DFT results

[HSE] cubic AgBiS2 (space group Fd-3m): calculated electronic band gap = 1.45 eV; vs lab value: AgBiS2 (cubic distorted rocksalt, Fm-3m): optical gap = 0.9 eV (bulk)
[r²SCAN] tetragonal AgF2 (space group P41212): calculated electronic band gap = 0.82 eV; vs lab value: AgF2 (alpha-AgF2, Pbca): band gap = 2.2 eV (ceramic, spectroscopic ellipsometry)
[HSE] orthorhombic Mn2FeTe3 (space group Pmmn): calculated electronic band gap = 2.14 eV
[HSE06 with spin-orbit coupling] tetragonal Na2RaAs2 (space group I4/mmm): calculated electronic band gap = 0.26 eV
[HSE] rhombohedral Ag3LuTe3 (space group R-3c): calculated electronic band gap = 0.91 eV
[GGA-PBE] trigonal Tm2WO6 (space group P312) (remark: 4f levels left out): calculated electronic band gap = 3.09 eV
[r2SCAN+D4] Lu(OH)3 (space group P6322): calculated electronic band gap = 3.42 eV
[r2SCAN+D4] N2O6I2 (space group C2): calculated electronic band gap = 2.27 eV
[r²SCAN] tetragonal Zn3FeTe4 (space group P-4m2): calculated electronic band gap = 0.45 eV
[DD-r2SCANH with spin-orbit coupling] triclinic RbBiP2O7 (space group P1): calculated electronic band gap = 6.73 eV
[HSE] orthorhombic La2TiSeS4 (space group Pmc21): calculated electronic band gap = 0.45 eV
[HSE] tetragonal Na6PbO5 (space group I4mm): calculated electronic band gap = 2.67 eV
[r2SCAN+U] monoclinic CsVTcO5 (space group P21/m): calculated electronic band gap = 0.94 eV
[r²SCAN] tetragonal Fe7PtN (space group I-4m2): calculated electronic band gap = 0.00 eV
[HSEsol] triclinic K2SbCl6 (space group P-1): calculated electronic band gap = 1.08 eV
[an optimally tuned hybrid with spin-orbit coupling] cubic Cs2NaYI6 (space group Fm-3m): calculated electronic band gap = 5.48 eV; vs lab value: Cs2NaYI6 (P21/c): optical gap = 3.65 eV (powder, diffuse reflectance)
[DD-r2SCANH] cubic Na2Be2O3 (space group I213): calculated electronic band gap = 7.18 eV
[r2SCAN+rVV10] Li2CoVO4 (space group Pc): calculated electronic band gap = 0.30 eV
[r2SCAN+U] monoclinic MnGeO3: calculated electronic band gap = 1.63 eV
[r²SCAN] LiNbB2H (space group Pmmn): calculated electronic band gap = 0.00 eV
[HSE] stannite Cu2CdSnSe4 (space group I-42m): calculated electronic band gap = 0.61 eV; vs lab value: band gap = 0.96 eV (tetragonal)
[r²SCAN] La3MgCo3C3 (space group Pmmm): calculated electronic band gap = 0.00 eV
[HSE] trigonal ZnSb2O6 (space group P-31m): calculated electronic band gap = 3.51 eV; vs lab value: ZnSb2O6 (P42/mnm): band gap = 3.31 eV (single crystal, 295 K, UV-vis absorption edge)
[DD-r2SCANH with spin-orbit coupling] orthorhombic LaCuMgS3 (space group Cmcm): calculated electronic band gap = 2.27 eV